First-principles data

| compound | space group | system | experiment | theory | remark | result |
|---|---|---|---|---|---|---|
| CaCdC2O6 | R-3 | on the lattice of CaMgC2O6 | - | r2SCAN meta-GGA | - | theoretical minimum vertical band gap 5.746 eV |
| zinc blende AlAs | - | +0.5% axial strain in the [111] direction | unstrained AlAs (F-43m): volume 22.67 Å³/atom (diffraction) | DFT (PBEsol) | - | V/N 22.9 A^3/atom |
| Sc3TiRu4 | Im-3m, cubic | - | - | DFT (PBE) | doubtful | density of states N(E) averaged over approximately EF ± 0.4 eV 0.679 states/eV per atom |
| LaScO3 | P-6m2, hexagonal | - | - | PET-OMat-S (machine-learned potential) | - | C44 18.50 GPa; Poisson's ratio (Voigt–Reuss–Hill average) 0.357; isotropic aggregate VP 6.123 km s⁻¹; polycrystalline transverse sound velocity 2.886 km s⁻¹; θD^el 363.3 K |
| MoH2 | Fm-3m, cubic | - | - | DFT (PBEsol) | - | Poisson's ratio (Voigt–Reuss–Hill average) 0.313; isotropic aggregate VP 6.746 km s⁻¹; polycrystalline transverse sound velocity 3.521 km s⁻¹; θD^el 614.6 K |
| Hf2ZrCN2 | P3m1, trigonal | - | - | DFT (PBEsol) | - | ρph(300 K) in the ab plane 12.84 μΩ cm; phonon contribution to the c-axis resistivity at 300 K 14.77 μΩ cm; electron MFP at 300 K 7.166 nm |
| BaMg2BiAs | C2/m, monoclinic | - | - | DFT (PBEsol) | - | formation energy from the elements -0.78 eV/atom |
| YRu2Si2 | I4/mmm, tetragonal | - | - | WC | - | theoretical VBM–CBM gap 0.00 eV |
| B1 TiC | - | - | Poisson's ratio 0.19 (face centered cubic), longitudinal speed of sound 10.03 km/s (298 K), transverse speed of sound 6.1 km/s (ceramic, 96% dense, pulse-echo ultrasonic), Debye temperature 845 K (calorimetric) | DFT (PBEsol) | - | Poisson's ratio (Voigt–Reuss–Hill average) 0.216; isotropic aggregate VP 10.13 km s⁻¹; polycrystalline transverse sound velocity 6.094 km s⁻¹; θD^el 934.4 K |
| beta-LiAl | - | - | - | r2SCAN meta-GGA | - | V/N 15.9 A^3/atom |
| Al2CGe | P63/mmc, hexagonal | - | - | DFT (PBEsol) | - | V/N 13.1 A^3/atom |
| SrGe4 | I4/mmm, tetragonal | - | - | DFT (PBEsol) | - | crystallographic density Dx 5.649 g/cm^3; average nearest-neighbor distance 2.776 Å; lattice parameter a 4.881 Å; length of lattice vector c 9.333 Å; mean distance between the Ge site and its first-shell neighbors 2.644 Å |